{"compound": "Cs4SnPI3", "space_group": "No. 187", "system": "+0.5% uniaxial strain along [0001]", "method": "GGA-PBE", "remark": "doubtful", "energy relative to the unstrained structure [meV atom⁻¹]": 0.190}
{"compound": "Ti3Nb2N5", "space_group": "Immm", "system": "+2% biaxial strain in the (001) plane, other dimensions held", "method": "r²SCAN", "electronic density of states near the Fermi level (within about 0.2 eV) [states/eV per atom]": 0.478, "direction-averaged in-plane stress σip (positive for tension) [GPa]": 12.79}
{"compound": "KScAg4O4", "space_group": "No. 119", "system": "at 10 GPa", "method": "r²SCAN", "remark": "doubtful", "hole eff. mass (directional harmonic avg.) [m_0]": 1.591}
{"compound": "wurtzite AlN", "space_group": "P63mc", "system": "+2% uniaxial strain along [0001], other dimensions held", "method": "GGA-PBE", "lowest q = 0 optical phonon frequency ν_opt (minus sign if imaginary) [cm^-1]": 233.7}
{"compound": "vacancy-ordered double perovskite cesium hexachlorostannate(IV)", "method": "GGA-PBE", "average volume per atom [Å³/atom]": 35, "lab value": "volume = 30.97 Å³/atom (diffraction)"}
{"compound": "NiPtAg6Cu8", "space_group": "No. 6", "method": "GGA-PBEsol", "electronic density of states near the Fermi level (within about 0.4 eV) [states/eV per atom]": 0.395}
{"compound": "rock-salt hafnium monocarbide", "space_group": "No. 225", "system": "+1% uniaxial strain along [001]", "method": "GGA-PBEsol", "lowest q = 0 optical phonon frequency ν_opt (minus sign if imaginary) [cm^-1]": 425.6}
{"compound": "NbMoN2", "space_group": "No. 187", "method": "r²SCAN", "electronic density of states near the Fermi level (within about 0.2 eV) [states/eV per atom]": 0.387}
{"compound": "BiAlO3", "space_group": "No. 160", "method": "HSE06@PBE", "calculated direct gap Eg,dir [eV]": 3.967}
{"compound": "wurtzite CdTe", "space_group": "P63mc", "system": "-1% uniaxial strain along [0001]", "method": "PBE+D3(BJ)", "average volume per atom [Å³/atom]": 35, "lab value": "unstrained CdTe (F-43m): volume = 34.01 Å³/atom (diffraction)"}
{"compound": "NbTi3C4", "space_group": "No. 166", "method": "DFT-LDA", "average volume per atom [Å³/atom]": 10}
{"compound": "VSiC2", "space_group": "No. 156", "system": "no spin", "method": "GGA-PBEsol", "electronic density of states near the Fermi level (within about 0.4 eV) [states/eV per atom]": 0.554}
{"compound": "CdZnO2", "space_group": "No. 8", "system": "-0.5% uniaxial strain along [010]", "method": "GGA-PBE", "energy relative to the unstrained structure [meV atom⁻¹]": 0.104, "uniaxial stress (+ tensile, − compressive) [GPa]": -0.402}
{"compound": "AlLi", "space_group": "No. 187", "system": "on the lattice of AlZn", "method": "PET-MAD-S 1.6 (machine-learned potential)", "remark": "without LO-TO splitting", "top zone-centre optical mode [cm^-1]": 434}
{"compound": "YSc5N6", "space_group": "No. 10", "method": "LAK", "remark": "doubtful", "electron effective mass m* [m_0]": 0.24}
{"compound": "In2GaAlO6", "space_group": "No. 187", "method": "SevenNet-l3i5 (machine-learned potential)", "bulk elastic modulus [GPa]": 171}
{"compound": "NiBr2 (nickel dibromide)", "space_group": "No. 166", "method": "PBE+D3(BJ)", "remark": "without LO-TO splitting", "top zone-centre optical mode [cm^-1]": 204}
{"compound": "In2Ga2Se3Te", "space_group": "No. 156", "system": "+0.75% shear strain between [1-100] and [0001]", "method": "SevenNet-0+D3(BJ) (machine-learned potential)", "energy relative to the unstrained structure [meV atom⁻¹]": 0.033, "shear stress τ [GPa]": 0.048}
{"compound": "TiAl3O6", "space_group": "No. 146", "method": "MACE-MPA-0 (machine-learned potential)", "polycrystalline shear modulus in the Voigt-Reuss-Hill approximation [GPa]": 110.8, "Young's modulus E in the Hill approximation [GPa]": 283.7, "second-order elastic constant C11 [GPa]": 408.1, "second-order elastic constant C12 [GPa]": 168.8, "second-order elastic constant C13 [GPa]": 119.2, "second-order elastic constant C33 [GPa]": 327.0}
{"compound": "KLaCr2O6", "space_group": "No. 123", "method": "MACE-MPA-0 (machine-learned potential)", "average volume per atom [Å³/atom]": 12}
{"compound": "HfSnGe2O8", "space_group": "No. 82", "system": "-1.6% uniaxial strain along [001]", "method": "GGA-PBEsol", "a [Å]": 4.852, "cell parameter along the c axis [Å]": 10.42, "mass per unit volume [g/cm^3]": 7.726, "average nearest-neighbor distance [Å]": 1.839, "distance from hafnium to the closest atom in its first coordination shell [Å]": 2.107, "longest Hf–neighbour distance in the first coordination sphere [Å]": 2.228}
{"compound": "Re4Se5Te3", "space_group": "No. 156", "method": "PBE+D3(BJ)", "average volume per atom [Å³/atom]": 21}
{"compound": "CdNi3O4", "space_group": "No. 12", "method": "GGA-PBEsol", "heat of formation [eV/atom]": -0.7}
{"compound": "HgZnS2", "space_group": "No. 156", "method": "GGA-PBEsol", "remark": "without LO-TO splitting", "top zone-centre optical mode [cm^-1]": 326}